CuSe3Br (Pmna): theory against experiment

### Volume
| source | value | notes |
|---|---|---|
| r2SCAN+rVV10 | 24.87 Å³/atom | calculated |
| vdW-DF3-opt2 | 24.63 Å³/atom | calculated |
| PBEsol | 24.65 Å³/atom | calculated |
| LDA | 23.05 Å³/atom | calculated |
| B3LYP | 29.94 Å³/atom | calculated |
| revTPSS | 25.48 Å³/atom | calculated |
| HSEsol | 24.77 Å³/atom | calculated |
| r2SCAN | 26.45 Å³/atom | calculated |
| HSE06 | 26.96 Å³/atom | calculated |
| r2SCAN, at 300 K with vibrations | 27.02 Å³/atom | calculated |
| PBE | 27.99 Å³/atom | calculated |
| PBE+D3 | 24.21 Å³/atom | calculated |
| revPBE+D3 | 22.96 Å³/atom | calculated |
| PBE0 | 26.84 Å³/atom | calculated |
| expt. | 24.80 Å³/atom | diffraction |